Simulation summary

Q: What does ωB97M-V//ωB97X-D3(BJ) give for the gas-phase dissociation BMe2(PH3)⁻ → BMe(PH3) + CH3⁻ (remark: not checked against measurements; a ground state's spin is unsure)?
A: The dissociation energy at 0 K is 4.36 eV.

When Rh5Ge3 (Pbam) is measured, a = 5.42, b = 10.32, c = 3.96 Å (cell quoted from ICSD 42776, on the paper's own axes).
Q: What does DFT (r2SCAN) give for Rh₅Ge₃ (Pbam) (axes c < a < b)?
A: The lattice constant a is 5.480 Å, the lattice constant b is 10.491 Å and the lattice constant c is 3.946 Å.

Q: What does HSE06 on r2SCAN geometries give for an O atom (bonded to 3 In and 1 Zn; 3.68 Å from the defect) at interstitial H (charge +1; as a hydroxyl; nearest metals In at 2.5 Å, In at 2.7 Å, In at 2.7 Å, Zn at 2.7 Å and Ga at 2.7 Å) in a-InGaZnO₄ cooled at a rate of 3 × 10¹² K/s (remark: such values missed their lab check; a learned potential made the glass)?
A: The quadrupole coupling C_Q of ¹⁷O is -2.58 MHz.

Q: What does r2SCAN+rVV10 give for the reaction Si-O + H2 → Si-H + H-O of one molecule with one Si-O bond in amorphous fluorinated silicon oxide (SiOF) with 7 at.% fluorine (simulation cell Si₃₆F₈O₆₈) (at one 1.62 Å bond picked as typical, with the attacked Si bonded to 4 O, and the leaving O to 2 Si at an angle of 128° to the bond, with the molecule beside it, before it reacts) (remark: the glass is a bond-switching model)?
A: The Bader charge of the attacked Si is 3.27 e, the Bader charge of the leaving O is -1.63 e, the Bader charge of the molecule's attacking H is -0.04 e and the Bader charge of the transferred H is 0.04 e.

Q: What does PBEsol on r2SCAN geometries give for Ru dissolved in titanium disilicide (TiSi₂) (Fddd) (rich limits set by the pure elements or spontaneous vacancies, ignoring other compounds) (remark: not checked against measurements)?
A: The equilibrium activation energy of diffusion as an interstitial, from its most stable site (Ti-rich) is 2.61 eV and the equilibrium activation energy of diffusion as an interstitial, from its most stable site (Si-rich) is 4.62 eV.

Q: What does r2SCAN-D4//ωB97X-D3(BJ) give for dissociative electron attachment to gas-phase MoCl₂Br yielding MoClBr⁻ + Cl (remark: not checked against measurements)?
A: The thermochemical threshold energy at 0 K is 1.59 eV.

Q: What does RPBE//rev-vdW-DF2 give for the elementary step Mo(CH₃NCH₂)* + * → Mo* + CH₃NCH₂* on Mo(110)?
A: The activation barrier from the adsorbed reactant is 0.47 eV.

Q: What does B2GP-PLYP-D3(BJ)//ωB97X-D3(BJ) give for the gas-phase dissociative electron attachment e⁻ + InCpMe2 → InCpMe + CH3⁻ (remark: not checked against measurements)?
A: The thermochemical threshold energy at 0 K is 2.49 eV.

Task: estimate the PBEsol ΔSCF on r2SCAN geometries result for an O atom (bonded to 2 Hf at 2.10 to 2.20 Å and 2 Ti at 2.23 to 2.41 Å; 2.3 Å from the defect's centre; 1.5 Å into the orthorhombic Hf0.5Zr0.5O2 from the electrode's outer plane that the polarization points towards) at a Ti vacancy (in the electrode's outer plane that the polarization points towards) in a stack of orthorhombic Hf₀.₅Zr₀.₅O₂ thin film between (111)-oriented TiN electrodes, with 5.6 additional oxygen atoms per square nanometer (remark: atoms' shifts narrowly missed their lab check; one small model of the interface; the oxide has a head-to-head domain wall).
Answer: core-level O 1s binding-energy shift (relative to the same atom without the defect) -0.46 eV, initial-state part of the O 1s shift (relative to the same atom without the defect) -0.53 eV and final-state (screening) part of the O 1s shift (relative to the same atom without the defect) 0.07 eV

Q: What does RPBE//r2SCAN+rVV10 give for the etch step (*O)2Si(CH3)2 + HF(g) + NH3(g) → (*O)2SiF(CH3) + CH4(g) + NH3(g) (HF replacing CH3, with NH3 as the proton's relay) on a-SiO₂ with a surface Si-CH₃ concentration of 4.1 × 10¹⁴ cm⁻² (at the Si that starts bonded to O at 1.64, O at 1.65, C at 1.84 and C at 1.85 Å, whose 1.84 Å bond breaks, 1.45 nm² cell) (remark: not checked against measurements; one patch of a glass that a learned potential made; one site of one small amorphous model)?
A: The co-adsorption energy of both molecules before reaction (negative if bound) is -0.56 eV and the reaction energy (from the separated reactants to the separated products, at the best site found) is -2.57 eV.

Q: What does DFT (r2SCAN) give for the Σ7 (111) twist grain boundary in rock-salt TiN?
A: The shortest N-N distance is 2.68 Å, the shortest N-Ti distance is 1.88 Å and the shortest Ti-Ti distance is 2.71 Å.

Task: estimate the r2SCAN-D4//ωB97X-D3(BJ) result for the gas-phase dissociation ZnMe(OEt) → Zn(OEt) + CH3 (remark: not checked against measurements).
Answer: bond dissociation energy at 0 K 3.00 eV

Task: estimate the TASK on r2SCAN+rVV10 geometries result for As-doped 2H-WS₂ (P63/mmc) with 2.08% of S sites substituted (7.7×10²⁰ cm⁻³) (bulk layered crystal, periodic array of neutral dopants, at the undoped r2SCAN+rVV10 lattice, no spin-orbit coupling) (remark: not checked against measurements).
Answer: band velocity relative to the undoped band's (corrected for the array's band folding, at the Fermi surface) 0.97, spectral weight kept by the unfolded band (at the Fermi surface) 91 %, share of the band on As (at the Fermi surface) 3.2 % and share of the band on the replaced atom before doping (at the Fermi surface) 0.7 %

Q: What does DFT (PBEsol) give for Rh2 cluster on Rh(111) (lowest flat-lying form)?
A: The shortest Rh-Rh distance within the cluster is 2.46 Å, the shortest distance to a surface Rh atom is 2.44 Å, the net Bader charge on the cluster is 0.01 e, the net Hirshfeld spin moment on the cluster is 0.0 μB and the adhesion energy against the free cluster frozen in this shape (positive if bound) is 7.28 eV.

Q: What does rev-vdW-DF2 on r2SCAN+rVV10 geometries give for single Pt atom on freestanding 1H-MoS₂ monolayer with two adjacent S vacancies in the top S layer (remark: not checked against measurements)?
A: The barrier to pass through the sheet from where it lands (from above) is 4.26 eV and the barrier to pass through the sheet from where it lands (from below) is 1.57 eV.

Task: estimate the rev-vdW-DF2 result for SiFI adsorbed on Si-terminated NiSi2(111) (remark: this method missed its lab check; some starts fell apart, so it may be short-lived).
Answer: formation energy (against HF(g), SiH4(g), HI(g) and H2(g)) -2.29 eV

Task: estimate the r2SCAN on HSE06 geometries result for a nitrogen-for-silicon substitution in zinc-blende SiGe (F4̄3m) (an ordered alloy, charge 0, spin 1/2, about Td symmetry, nucleus: Si with 4 Ge at 2.40 to 2.42 Å, 6.2 Å from the atom with the most spin, mean of 12 alike).
Answer: net spin on the atom (in its Voronoi cell) 0.009 electrons

Task: estimate the hybrid DFT (HSE06) result for a carbon-for-arsenic substitution in CuAu-ordered GaAlAs₂ (P4̄m2) (an ordered alloy) (remark: not checked against measurements).
Answer: highest stable charge 0.00 e and lowest stable charge -1 e

Q: What does HSE06 on r2SCAN+rVV10 geometries give for an isolated slab with 8 metal-atom layers built from bulk ferroelectric Pca21 HfO₂ in the (110) orientation (polar axis c, with 1 × (O replaced by 2 F) on each face per 36 Å² cell) (remark: this method missed its lab check; the k-mesh can miss a band edge)?
A: The ionisation energy (from the bulk band edge, mean of both faces) is 9.20 eV.

Task: estimate the DFT (r2SCAN) result for Ca-substituted polar orthorhombic Hf₀.₅Zr₀.₅O₂ with Ca on 9.38% of cation sites and 4.69% of the O sites vacant to compensate it (stress-free, one quasi-random Zr15Hf14Ca3O61 cell) (remark: not checked against measurements; the polar phase is strongly distorted; a more distorted form of the stress-free polar phase is lower; uncertain, as one strain is very soft).
Answer: Hill bulk modulus 191 GPa and Hill shear modulus 68 GPa

Task: estimate the RPBE on rescaled r2SCAN geometries result for boron trapped by the carbon vacancy in tantalum(IV) carbide (TaC) (Fm3̄m) (B next to 6 Ta, including the vacancy's formation, B taken from α-rhombohedral B, removed C referred to the pure element) (remark: not checked against measurements).
Answer: solution energy (without zero-point energy) -0.06 eV

Task: estimate the DFT (PBEsol) result for Ca₃Hg₂ (P4/mbm) (r2SCAN structure).
Answer: mean Fermi velocity 4.92 ×10⁵ m/s

Task: estimate the ωB97X-D3(BJ) result for the transition state of the gas-phase oxidative addition Co(CO)3 + SiH2Cl2 → Co(SiH2Cl)Cl(CO)3 (doublet path).
Answer: Si-Cl distance (breaking bond) 2.23 Å, Si-Cl Mayer bond order (breaking bond) 0.73, Co-Si distance (forming bond) 2.47 Å, Co-Si Mayer bond order (forming bond) 0.51, Co-Cl distance (forming bond) 2.24 Å and Co-Cl Mayer bond order (forming bond) 0.57

Q: What does DFT (r2SCAN) give for an O atom (bonded to 3 In and 1 Zn; 2.76 Å from the defect) at an O vacancy (charge 0; the missing O was bonded to 1 In and 3 Zn; nearest metals In at 1.7 Å, Zn at 2.0 Å, Zn at 2.3 Å, Zn at 2.5 Å and Zn at 3.4 Å) in a-In–Ga–Zn–O with cation ratio In:Ga:Zn = 3:1:2 (remark: such values missed their lab check; a learned potential made the glass; it may ionize in a larger cell)?
A: The quadrupole coupling C_Q of ¹⁷O is -3.23 MHz and the field-gradient asymmetry η is 0.86.

Q: What does r2SCAN+rVV10//rev-vdW-DF2 give for the reaction of adsorbed Mo(NH₃)(OH) to form adsorbed Mo(H₂O)(NH₂) at the molybdenum/nitrogen-terminated (001) face of beta-phase Mo₂N (remark: the same calculation in rev-vdW-DF2 missed its lab check; only an estimate, as no saddle converged; further bonds break past the saddle)?
A: The activation barrier from the adsorbed reactant is 1.12 eV.

Task: estimate the r2SCAN+rVV10 result for monolayer MoSe₂ with an adsorbed Co_2 cluster (lowest form found, unreacted with the surface) (remark: this method missed its lab check; an atom lies within the surface; rests on an intact structure that is metastable against reacting with the surface; the flat form isn't level).
Answer: binding energy per atom against isolated adatoms (positive if bound) 0.33 eV, energy to detach one atom as an isolated adatom 0.66 eV and binding energy per atom against free atoms (positive if bound) 2.32 eV

Task: estimate the r2SCAN on r2SCAN+rVV10 geometries result for a free-standing (101) slab of tetragonal (P42/nmc) Hf₀.₅Zr₀.₅O₂ with 3 cation layers (indexed on a 3.6 × 3.6 × 5.2 Å cell, Hf and Zr in alternate planes, in-plane lattice relaxed, with areas as cut, bare) (remark: not checked against measurements; the film left that phase as it relaxed, and what it became depends on the search).
Answer: excess energy per surface area (mean of both faces, relative to the crystal) 1.037 J/m², energy relative to the bulk monoclinic (P21/c) phase 600.6 meV per cation and magnitude of the difference between its faces' vacuum levels 0.02 eV

Task: estimate the r2SCAN+rVV10 result for polar orthorhombic (Pca21) Hf₀.₅Zr₀.₅O₂ with Ce on 9.38% of the cation sites (stress-free, one quasi-random Zr15Hf14Ce3O64 cell, uniform polarization reversal with oxygen crossing the cation planes, through Pbcm).
Answer: mean travel of the anions relative to the cations 0.732 Å and effective charge of an anion over its travel -2.04 e

Task: estimate the r2SCAN+rVV10//rev-vdW-DF2 result for SiFI₃(a) → SiFI₂(a) + I(a) on the Si-terminated (112) face of the tetragonal polymorph of WSi₂ (remark: the same calculation in rev-vdW-DF2 missed its lab check; the saddle is mainly another motion than the bond's breaking).
Answer: activation barrier from the adsorbed reactant 0.37 eV and energy of the transition state relative to the gas-phase reactant -0.39 eV

Task: estimate the r2SCAN+rVV10 result for the reaction O(surface) + 2 HCl(g) → 2 Cl(surface) + H2O(g) on rearranged, initially bare β-Ga₂O₃(010) with 2.9 O/nm² each replaced by 2 Cl (1.37 nm² cell) (remark: not checked against measurements; a rebuilt layer, which a real surface needn't reach).
Answer: mean reaction energy (from zero up to this coverage) -2.42 eV and mean reaction energy (from 0.7 per nm² up to this coverage) -2.21 eV

Task: estimate the HSE06+rVV10 on r2SCAN+rVV10 geometries result for one Pd atom on free-standing monolayer GaS with one S vacancy in the upper face (where it lands from above, in a periodic sheet of 63 atoms).
Answer: highest filled level relative to the vacuum (on the atom's side) -6.48 eV and lowest empty level relative to the vacuum (on the atom's side) -3.47 eV

Task: estimate the ωB97X-D3(BJ) result for gaseous MoO2(NH2)2⁻ (doublet, anion of: diamidodioxomolybdenum).
Answer: Mo-O distance (center to ligand) 1.723 Å, Mo-N distance (center to ligand) 2.029 Å, N-Mo-N angle 86 degrees, smallest N-Mo-O angle 112 degrees, largest N-Mo-O angle 114 degrees and O-Mo-O angle 116 degrees